Computed values

spinel cadmium gallium oxide; MACE-MPA-0 (machine-learned potential); atomic volume 11.9 Å³/atom
PtSn2S3Se3 in Cm, +1.6% isotropic strain within the (001) plane; optB88-vdW; atomic volume 23.9 Å³/atom
Ge4N4OS in Cm, -2% axial strain in the [010] direction; DFT-LDA; atomic volume 14.1 Å³/atom
NbTiZr2C2Si2 in Pmm2, +1.6% isotropic strain within the (010) plane; DFT (PBEsol); atomic volume 15.4 Å³/atom
SnO2 (tin(IV) oxide) in P3121, pressure: 5 GPa; rigid-ion Morse (force field); atomic volume 13.4 Å³/atom; vs measured: SnO2 (P42/mnm) at ambient pressure: volume 11.97 Å³/atom (diffraction)
LaYO3 (lanthanum yttriate) in P3m1, pressure: 5 GPa; PET-OMat-S (machine-learned potential); atomic volume 14.6 Å³/atom
HfTiCN in P4/mmm, +0.5% isotropic strain within the (001) plane; DFT-LDA; atomic volume 10.6 Å³/atom
Pd2InSb in Pmma; PET-OMat-S (machine-learned potential); atomic volume 19.5 Å³/atom
ordered Hf0.5Zr0.5S1.5Se0.5 in P3m1; MACE-MPA-0+D3(BJ) (machine-learned potential); atomic volume 22.4 Å³/atom
AuO2F6 in P-1, at 8 GPa; r2SCAN+D3(BJ); atomic volume 10.6 Å³/atom; vs measured: AuO2F6 (P-1) at ambient pressure: volume 13.27 Å³/atom (diffraction)
ordered BaHf0.5Zr0.5O3 in P4/mmm, pressure: 6 GPa; MACE-MPA-0 (machine-learned potential); atomic volume 14.6 Å³/atom
antiperovskite InTi3C; DFT (PBE); atomic volume 15.4 Å³/atom
YSc2InN4 in I4/mmm, -1.5% uniaxial strain along [110]; DFT (PBE); atomic volume 12.7 Å³/atom
Cu3TaTi2 in P3m1, pressure: 15 GPa; DFT (PBEsol); atomic volume 13.1 Å³/atom
zinc-blende indium monoantimonide; PBE+D3(BJ); atomic volume 35.5 Å³/atom; vs measured: volume 34.12 Å³/atom (diffraction)
In4Ga4P5As3 in Cm, -0.8% uniaxial strain along [010]; PBE+D3(BJ); atomic volume 24.1 Å³/atom
ordered Ge0.5Si0.5O2 in C2/c; rigid-ion Morse (force field); atomic volume 15.4 Å³/atom
Na4Mg2SeS3 in Fmm2; PET-OMat-S (machine-learned potential); atomic volume 26.1 Å³/atom
InCsO2 in P63/mmc; MACE-MPA-0+D3(BJ) (machine-learned potential); atomic volume 17.2 Å³/atom
SiGeN2O in Cc, -2% axial strain in the [100] direction; DFT (PBE); atomic volume 13.0 Å³/atom
epsilon-bismuth trioxide, +0.5% isotropic strain within the (100) plane; DFT (PBEsol); atomic volume 17.5 Å³/atom; vs measured: unstrained Bi2O3 (Pccn): volume 17.62 Å³/atom (293 K, diffraction)
TaNb3CN3 in Pmm2; DFT (PBE); atomic volume 10.9 Å³/atom
ilmenite-type NaNbO3 in R-3; MACE-MPA-0 (machine-learned potential); atomic volume 13.5 Å³/atom; vs measured: volume 12.83 Å³/atom (diffraction)
VMgBaO4 in I4mm; CHGNet 0.3.0 (machine-learned potential); atomic volume 14.7 Å³/atom